Simulation summary

[optB88-vdW] 1T-tin(IV) selenide, +1.12% shear strain between [11-20] and [0001] (remark: without LO-TO splitting): highest zone-center phonon = 226 cm⁻¹
[DFT-PBEsol] AlB2PAs2 (space group Imm2) (remark: without LO-TO splitting): highest zone-center phonon = 709 cm⁻¹
[DFT-PBEsol] tiemannite (mercuric selenide), -1.5% uniaxial strain along [111] (remark: without LO-TO splitting): highest zone-center phonon = 127 cm⁻¹; vs experimental value: unstrained HgSe (F-43m): highest zone-centre phonon 133 cm⁻¹ (90 K, Raman scattering)
[hybrid DFT (HSE06)] KRbIn2As2O (space group #8), +2.25% shear strain between [010] and [100] (remark: without LO-TO splitting): highest zone-center phonon = 591 cm⁻¹
[PET-OMAD-S (machine-learned potential)] HfZrTiN2 (space group #160) (remark: without LO-TO splitting): highest zone-center phonon = 528 cm⁻¹
[PET-OMAD-S (machine-learned potential)] W2GaP (space group #99), on the lattice of W2SiP (remark: without LO-TO splitting): highest zone-center phonon = 310 cm⁻¹
[DFT-PBEsol] CsCl-type potassium hydride (space group #221) (remark: without LO-TO splitting): highest zone-center phonon = 422 cm⁻¹
[DFT-PBEsol] KLaSeTe (space group #160) (remark: without LO-TO splitting): highest zone-center phonon = 158 cm⁻¹
[PET-MAD-S 1.6 (machine-learned potential)] ScAg2Ga2 (space group #139) (remark: without LO-TO splitting): highest zone-center phonon = 280 cm⁻¹
[r2SCAN+D3(BJ)] Na2SiSeO6 (space group #146), on the lattice of Na2SiTeO6 (remark: without LO-TO splitting): highest zone-center phonon = 748 cm⁻¹
[CHGNet 0.3.0 (machine-learned potential)] WO3 (space group Pbcn), +0.5% uniaxial strain along [100] (remark: without LO-TO splitting): highest zone-center phonon = 1038 cm⁻¹
[PET-OMat-S (machine-learned potential)] In2Al2PSb3 (space group #160), -2% biaxial strain in the (0001) plane (remark: without LO-TO splitting): highest zone-center phonon = 404 cm⁻¹
[DFT-PBEsol] LiCu3TiS4 (space group #215) (remark: without LO-TO splitting): highest zone-center phonon = 451 cm⁻¹
[DFT (r2SCAN)] CsCaSb (space group #129) (remark: without LO-TO splitting): highest zone-center phonon = 195 cm⁻¹
[hybrid DFT (HSE06)] full-Heusler Co2MnGa, +0.8% uniaxial strain along [110] (remark: doubtful; without LO-TO splitting): highest zone-center phonon = 255 cm⁻¹; vs experimental value: Co2MnGa (Fm-3m): highest zone-centre phonon 260 cm⁻¹ (film, room-temperature infrared reflectance and transmittance)
[DFT (r2SCAN)] Ag2ZnSnTe4 (space group I-4), +1.5% biaxial strain in the (001) plane (remark: without LO-TO splitting): highest zone-center phonon = 176 cm⁻¹